Calculated properties

## (C4H8Se2)(C2I2) [No. 12]
r2SCAN+D4 results
formation energy: 0.18 eV atom⁻¹

## (S2Cl3)2(SO4) [No. 5]
r2SCAN+D4 results
magnetic moment per atom: 0.00 μB/atom

## rock-salt TlI
HSEsol results
calculated minimum direct energy gap: 2.44 eV
calculated band gap including spin-orbit coupling: 2.09 eV
mass per unit volume: 6.60 g/cm^3
E_compound − E_competing phases: -151 meV per atom
experiment: TlI (Cmcm): band gap = 2.8 eV; TlI (phase not stated): density = 7.1 g/cm³ (one of two forms listed, form not named)

## CsCaP (cesium calcium phosphide) [No. 129]
HSE results
calculated energy gap: 2.37 eV

## CrSbTe [P21/c]
r2SCAN+rVV10 results
site magnetic moment (max.): 3.17 μ_B
magnetic polarization J: 0.48 T
absolute DOS spin polarization at EF: 46 %
energy by which FM order is favored over the best competing order: 36 meV per magnetic atom

## NaBF4 [No. 180]
HSE results
calculated minimum direct energy gap: 10.11 eV

## Pa(BH4)4 [No. 121]
r²SCAN results
remark: the magnetic order is undecided
magnetic moment per atom: 0.05 μB/atom

## SrAl2C2 (strontium aluminum carbide) [No. 62]
r²SCAN results
mass per unit volume: 4.05 g/cm^3
E_compound − E_competing phases: 87 meV per atom
atomisation energy per atom: 4.98 eV atom⁻¹

## LiBaInSb2 (lithium barium indium antimonide) [No. 119]
HSEsol results
calculated energy gap: 0.35 eV

## delafossite CuScO2 [No. 166]
r²SCAN results
mass per unit volume: 4.59 g/cm^3
E_compound − E_competing phases: 9 meV per atom
atomisation energy per atom: 5.99 eV atom⁻¹

## Hf2Zr3P2Te4 [No. 166]
r2SCAN+rVV10 results
volume per atom: 23.3 Å³ per atom

## CsCuCl2 (cesium copper chloride) [No. 140]
HSE06 with spin-orbit coupling results
Eg,dir − Eg (HSE06+SOC): 0.34 eV
SOC-induced band gap narrowing (HSE06): 0.01 eV

## KPrO2 (potassium praseodymium oxide) [No. 166]
HSE results
remark: 4f moments left out
magnetic moment per atom: 0.00 μB/atom

## SrBiO2Cl [No. 63]
r2SCAN+rVV10 results
formation energy: -2.30 eV atom⁻¹

## NaLi3(SO4)2 [P1]
HSE results
magnetic moment per atom: 0.00 μB/atom

## EuCoO2 (europium cobalt oxide) [No. 123]
r²SCAN results
volume per atom: 12.3 Å³ per atom

## intermetallic CrFeNi2 [No. 51]
r²SCAN results
site magnetic moment (max.): 3.06 μ_B
magnetic polarization J: 0.00 T
absolute DOS spin polarization at EF: 0.0 %
energy by which FM order is favored over the best competing order: -140 meV per magnetic atom

## MnTe (manganese telluride) [No. 139]
r2SCAN+rVV10 results
volume per atom: 27.5 Å³ per atom
experiment: MnTe (P63/mmc): volume = 25.70 Å³/atom (300 K, diffraction)

## Li5Mg2Cd3P5 (lithium magnesium cadmium phosphide) [No. 119]
r²SCAN results
mass per unit volume: 3.45 g/cm^3
E_compound − E_competing phases: 0 meV per atom
atomisation energy per atom: 2.80 eV atom⁻¹

## Ca3Mn2O7 [I4/mmm]
r2SCAN linear response, mean field results
linear-response MFA antiferromagnetic transition temperature T_N: 281 K

## CaNi3P6 [Pmma]
r²SCAN results
mass per unit volume: 4.24 g/cm^3
atomisation energy per atom: 4.14 eV atom⁻¹
total DOS at the Fermi energy: 0.314 per eV per atom

## Eu(OH)Cl [No. 186]
GGA-PBE results
site magnetic moment (max.): 6.69 μ_B
magnetic polarization J: 1.10 T
energy by which FM order is favored over the best competing order: 1 meV per magnetic atom

## RbInBr2 [R-3m]
r2SCAN+rVV10 results
formation energy: -1.31 eV atom⁻¹

## CdFeO2 (cadmium iron oxide) [No. 12], double counting: following, kelvin: 600
PBEsol+DMFT at 600 K results
proportion of states on the magnetic ions at that gap's poorer edge: 0.0 %

## SrCaHgIn7 [P4mm]
r²SCAN results
calculated energy gap: 0.00 eV

## Ba2SnTe3 (barium tin telluride) [No. 44]
r2SCAN+rVV10 results
calculated energy gap: 1.23 eV

## intermetallic Pd5CuBi4 [No. 25], nonmagnetic calculation
r²SCAN results
volume per atom: 20.1 Å³ per atom

## NiCoF6 (nickel cobalt fluoride) [No. 2]
r2SCAN+U results
mass per unit volume: 4.25 g/cm^3

## AgSr2CuO4 (silver strontium copper oxide) [No. 123]
r²SCAN results
formation energy: -1.81 eV atom⁻¹

## SiPS [No. 35]
HSE results
calculated minimum direct energy gap: 2.16 eV

## Ir3Te6I2 [No. 148]
r²SCAN results
volume per atom: 26.2 Å³ per atom

## BaSmAuSe3 (barium samarium gold selenide) [No. 63]
GGA-PBE results
volume per atom: 27.9 Å³ per atom